Experimentally, unstrained AlSb (F-43m) has a volume of 28.86 Å³/atom (diffraction). PET-OMat-S (machine-learned potential) gives cubic AlSb (space group F4̄3m) (+1.5% biaxial strain parallel to (001)) a volume per atom of 31 Å3/atom.
As measured, unstrained ZnS (P63mc) has a hole mass of 1.4 m_e (along c, top). DFT (r2SCAN) predicts that wurtzite ZnS (space group P6₃mc) (-3% biaxial strain parallel to (0001)) has a directional harmonic mean hole mass ⟨1/mh*⟩⁻¹ of 0.479 m_e, an energy difference ΔE with respect to the unstrained lattice of 18.92 meV/atom and an average in-plane stress (tensile positive) of -5.133 GPa.
DFT (r2SCAN) gives Ag2CuAl (space group I-4m2) a volume per atom of 15 Å3/atom.
DFT (PBEsol) gives rhombohedral Al₄C₃ ([0001] axis strained uniaxially by +2.4%) a Voigt–Reuss–Hill shear modulus of 110.3 GPa, an E_Hill of 267.0 GPa, a second-order elastic constant C11 of 327.9 GPa, a second-order elastic constant C12 of 116.8 GPa and a second-order elastic constant C13 of 45.25 GPa.
In experiments on unstrained CdS (hexagonal, P63mc), the hole mobility is 50 cm²/(V s) (300 K, highest reported). In experiments on unstrained CdS (sphalerite, F-43m), the electron mobility is 20 cm²/(V s). PBEsol on HSE06 bands with spin–orbit coupling predicts that zinc-blende CdS (-0.75% biaxial strain parallel to (111)) has a spherically averaged electron mobility μn (300 K) of 386.0 cm² V⁻¹ s⁻¹, an average in-plane electron mobility at 300 K (strain plane) of 380.6 cm² V⁻¹ s⁻¹, a mobility of electrons along the normal to the strained plane at T = 300 K of 396.9 cm² V⁻¹ s⁻¹, a p-type carrier mobility at 300 K (orientational average) of 31.91 cm² V⁻¹ s⁻¹, an average hole drift mobility in the plane of strain at 300 K of 37.34 cm² V⁻¹ s⁻¹ and a μh,⊥ (⊥ to strained plane, T = 300 K) of 21.06 cm² V⁻¹ s⁻¹.
DFT (r2SCAN) predicts that rock-salt HfN (space group Fm3̄m) has a near-Fermi-level density of states (DOS, window half-width ≈ 0.4 eV) of 0.283 states/eV per atom.
In experiments on GaPd2Sc (Fm-3m), the volume is 15.97 Å³/atom (diffraction). DFT (PBEsol) gives cubic GaPd₂Sc (space group Fm3̄m) a volume per atom of 16 Å3/atom.
DFT-LDA gives cubic ZnIn2S4 (space group Fd-3m) (on the lattice of CdIn2S4) an effective mass of electrons of 0.08 m_e.